[HSE06 hybrid DFT] ordered AlAs0.8Sb0.2 (Imm2), +3.6% (001) biaxial strain: cell volume per atom = 24.9 Å³/atom
[DFT (PBEsol)] Cl6InMgTi (P312): cell volume per atom = 26.3 Å³/atom
[HSEsol] Ag2AuNi3Pd3Sn6 (R3), +2% (10-10) biaxial strain: cell volume per atom = 17.8 Å³/atom
[rVV10] La2SnBr2 (R-3m): cell volume per atom = 36.0 Å³/atom
[DFT (PBEsol)] Co2NiPtTi2W2 (Cmmm), -1% (001) biaxial strain: cell volume per atom = 13.1 Å³/atom
[SevenNet-l3i5 (machine-learned potential)] Ti6AgSe8 (R-3): cell volume per atom = 23.0 Å³/atom
[SevenNet-l3i5 (machine-learned potential)] CoGeLa (I4_1md): cell volume per atom = 21.1 Å³/atom; vs experiment: CoGeLa (P4/nmm): volume = 20.60 Å³/atom (diffraction)
[r2SCAN meta-GGA] NiRhTa5V (Pmm2): cell volume per atom = 16.0 Å³/atom